iridarsenite (iridium diarsenide); PBEsol; computed smallest valence-to-conduction band gap at the same k-point: 1.033 eV
TaVGeSi₃ (P4mm, no. 99); PBE; N(E) within ~0.4 eV of EF: 0.358 states/eV per atom
ordered Ge₀.₇₅Si₀.₂₅O₂ (C2, no. 5), aluminum replacing germanium (Al(Ge)) (site 2 of 2), site fraction 1/6; PBEsol; energy of substitution: -0.9 eV
ordered Hf₀.₂₅Zr₀.₇₅O₂ (Pmm2, no. 25), neutral zirconium vacancy (V(Zr)) (site 1 of 2), pure-element reservoirs, 24-atom supercell; SevenNet-0 (machine-learned potential); E_f: 15.2 eV
Ge5Si9 (C2); GFN1-xTB (tight binding); bulk modulus B: 80 GPa
InSbTe₃ (R3m, no. 160); PBE+D3(BJ); lattice constant a: 4.281 Å; lattice parameter c: 29.16 Å; mass per unit volume: 6.669 g/cm³; mean distance to the closest neighbouring atom: 2.984 Å; average interlayer distance d: 9.719 Å
NbCoO₄(100) (C2/m, no. 12), film 11.5 angstroms in thickness; PBEsol (remark: doubtful: the cells may differ in a second way, such as a distortion that only some of them made, so their differences needn't come from the stated change); IP: 6.9 eV
HfZrN2 (C2/m); PBE; lowest zone-center optical phonon frequency (negative if imaginary): 117.7 cm-1
CrCdSe₂ (R3m, no. 160); PET-OMat-S (machine-learned potential); c44: 5.59 GPa; isotropic Poisson ratio (VRH): 0.431; longitudinal wave velocity of the polycrystalline aggregate: 3.402 km s⁻¹; isotropic aggregate VS: 1.182 km s⁻¹; θD from the mean sound velocity: 133.3 K
α-germanium selenide, free-standing 2D crystal, 3 layers thick; HSE06; IP: 4.8 eV; vs experimental value: GeSe (orthorhombic layered, Pnma): ionisation energy 5.48 eV (XPS)
Nb₂O₅ (niobium(V) oxide), neutral niobium vacancy (V(Nb)) (5-fold site) in a sheet, 28-atom supercell; PBEsol (remark: doubtful); electron affinity χ: 9.0 eV
CoFeSi₄ (R-3m, no. 166), gallium replacing iron (Ga(Fe)), site fraction 1/4; PBE; N(E) within ~0.4 eV of EF: 0.419 states/eV per atom
rutile-type silica(100), film 6.3 angstroms in thickness; PBEsol+D3(BJ); electron affinity χ: 4.1 eV; vs experimental value: SiO2 (amorphous): electron affinity 0.9 eV (298 K)
Si₂CGe (P-4m2, no. 115), nitrogen replacing carbon (N(C)), site fraction 1/8; PBEsol; energy of substitution: -0.4 eV
Sn3GeSe8 (P-3m1), sheet, 1 layer; LDA; computed E_gap: 0.4 eV
Mo₂W₂Nb(010) (Fmm2, no. 42), film 9.0 angstroms in thickness; PBEsol; work function: 4.7 eV
hcp iron(10-11) (P6₃/mmc, no. 194), film 9.3 angstroms in thickness; PBE (remark: doubtful); work function: 5.1 eV; vs experimental value: Fe (bcc, Im-3m): work function 4.6 eV
AlBaGe (P-6m2, no. 187), gallium replacing aluminum (Ga(Al)), +2.25% biaxial strain in the (0001) plane (indexed on the ordered cell), 1 in 8; WC (remark: doubtful: it includes the strain energy of another functional's geometry); energy of substitution: -0.2 eV
cubic aluminum nitride (F-43m, no. 216), silicon replacing nitrogen (Si(N)), site fraction 1/16; r2SCAN; computed widest band gap in the vicinity of the Fermi level: 1.526 eV; computed highest occupied to lowest unoccupied eigenvalue gap: 0.000 eV; vs experimental value: undoped AlN (zincblende, F-43m): band gap 5.4 eV (0 K)
NaPd3 (I4/mmm); PBE; N(E) within ~0.2 eV of EF: 1.142 states/eV per atom; mean Fermi speed: 2.174 10⁵ m/s
ordered Cd₀.₂₅Zn₀.₇₅O(010) (Cm, no. 8), film 6.6 angstroms in thickness; PBEsol; IP: 6.0 eV
PtSeTe (P3m1); PBE+D3(BJ); formation energy: -0.4 eV atom⁻¹
CuNbZrLi (Pmm2, no. 25); MACE-MPA-0 (machine-learned potential); formation energy: 0.2 eV atom⁻¹
ordered Mg₀.₅Cd₀.₅S₀.₅Se₀.₅(11-20) (P3m1, no. 156), film 6.2 angstroms in thickness; PBEsol; surface formation energy: 0.4 J m⁻²
ordered Sn₀.₅Ge₀.₅(0001) (R-3m, no. 166), 21.5 Å film with H-terminated surfaces; PBE; electron affinity χ: 4.6 eV
Ga₂Au(110) (Fm-3m, no. 225), film 4.4 angstroms in thickness; PBE (remark: doubtful); N(E) within ~0.2 eV of EF: 0.479 states/eV per atom
ScNbS2Se2 (C2/m), sheet, 1 layer; PBE+D3(BJ); formation energy: -1.1 eV atom⁻¹
InGa2As3 (Imm2), (100) surface, 6.1 Å film; LDA; electron affinity χ: 5.0 eV
rutile VO2 (P42/mnm); LDA; net magnetic moment μ: 0.3 Bohr magnetons per atom
Al₂AsPO₈ (I-4, no. 82); PBEsol; atomic volume: 16 Å^3/atom
SrCaSbI (P4/mmm); PBE+D4 (remark: without LO-TO splitting); highest phonon wavenumber at q = 0 (without LO–TO splitting): 170 cm-1
TaTiC₂ (P4/mmm, no. 123); PBE; N(E) within ~0.4 eV of EF: 0.274 states/eV per atom